First-principles data

1. ordered Cd₀.₅Hg₀.₅S₀.₅Te₀.₅ (space group Pmm2), -1% biaxial strain in the (001) plane: r2SCAN a 4.385 Å, cell length b 4.390 Å, unit-cell parameter c 6.275 Å, ρ 6.497 g cm⁻³, ⟨dNN⟩ 2.644 Å, smallest first-neighbour distance of cadmium 2.578 Å
2. Mn₂Fe₂PtNi₃ (space group Amm2), +1% uniaxial strain along [100], other dimensions held: WC density of states within about 0.2 eV of the Fermi energy 0.867 states/eV per atom, near-EF spin polarization -33.02 %, maximum atom-resolved spin moment 3.136 μ_B
3. TiCrCSi (space group R3m): PBEsol atomic volume 11.6 Å3/atom
4. ordered In₀.₄Ga₀.₄Al₀.₂P (space group R3m), at 1 GPa: PBE average electron effective mass 0.09 m_e
5. arsenopyrite-type RuSbS, +1.5% uniaxial strain along [010]: PBEsol average electron effective mass 0.67 m_e
6. ordered Mg₀.₅Zn₀.₅O (space group R3̄m), -2% uniaxial strain along [1-100]: PBE lowest optical phonon frequency at Γ (imaginary shown as negative) 180.4 cm-1
7. HgBrI (space group P4̄m2): LDA (VWN) calculated direct band gap 0.678 eV; vs lab value: HgBrI (alloy, Cmc21): band gap 2.7 eV (approximate absorption edge from UV-vis diffuse reflectance)
8. zirconium(IV) selenide (ZrSe₂) (space group P3̄m1): r2SCAN+rVV10 calculated direct band gap 1.342 eV; vs lab value: smallest direct gap 1.61 eV
9. copper indium oxide (CuInO₂) (space group P4mm), at 12 GPa: PBEsol atomic volume 10.9 Å3/atom; vs lab value: CuInO2 (R-3m) at ambient pressure: volume 13.60 Å³/atom (diffraction)
10. ordered In₀.₂₅Ga₀.₇₅Se₀.₇₅S₀.₂₅ (space group P3m1): r2SCAN+rVV10 bulk modulus K 31 GPa
11. wurtzite beryllium telluride, +1.5% biaxial strain in the (0001) plane: PBE a 4.051 Å, unit-cell parameter c 6.556 Å, ρ 4.870 g cm⁻³, ⟨dNN⟩ 2.464 Å, smallest first-neighbour distance of tellurium 2.464 Å, maximum distance from Te to its first-shell neighbors 2.476 Å; vs lab value: unstrained BeTe (F-43m): density 5.09 g/cm³
12. Cd₃SeTe₂ (space group C2/m): r2SCAN atomic volume 26.5 Å3/atom
13. TiHf₂NbO₈ (space group Pmmm): LDA (remark: doubtful: the smearing may have much effect on the result) net spin moment 0.00 μB per atom
14. YPt₂Sb₂ (space group I4/mmm): PBE heat of formation -0.56 eV per atom
15. Ti₃Ag₅ (space group P4/mmm): PET-OMat-S (machine-learned potential) heat of formation 0.07 eV per atom
16. rock-salt sodium bromide, at 6 GPa: rSCAN hole effective mass (harmonic mean over directions) 0.845 m_e
17. NaLiTa2O6 (space group R32), +4.5% uniaxial strain along [1-100]: r2SCAN atomic volume 11.6 Å3/atom
18. Eu₂AlGe₃ (space group Pnma): PBE+U heat of formation -0.52 eV per atom
19. beta′-NbRu: PBEsol elastic tensor component C13 211.4 GPa, elastic tensor component C33 341.4 GPa, elastic tensor component C44 54.50 GPa, Poisson's ratio (Voigt–Reuss–Hill average) 0.395, polycrystalline longitudinal elastic wave velocity vl 5.650 km s⁻¹, transverse acoustic velocity vT in polycrystalline form 2.357 km s⁻¹
20. MnNiSe₂ (space group R3̄m): PBE+SOC (remark: doubtful) net spin moment 0.77 μB per atom
21. B2 CoFe (space group Pm3̄m), -3.6% biaxial strain in the (001) plane: r2SCAN density of states within about 0.2 eV of the Fermi energy 0.388 states/eV per atom, mean carrier speed at the Fermi energy 6.130 10⁵ m/s, near-EF spin polarization -35.31 %, maximum atom-resolved spin moment 2.980 μ_B; vs lab value: unstrained CoFe (ordered CsCl type, Pm-3m): ordered moment 3.05 μB (for Fe, approximate)
22. ordered W₀.₅Mo₀.₅S₂, sheet, +0.5% biaxial strain in its plane: HSE06 ionization potential 6.27 eV
23. Ga₃P₂As (space group P3m1): PBE atomic volume 21.8 Å3/atom
24. zinc-blende Si₀.₅Ge₀.₅: PBE calculated direct band gap 1.307 eV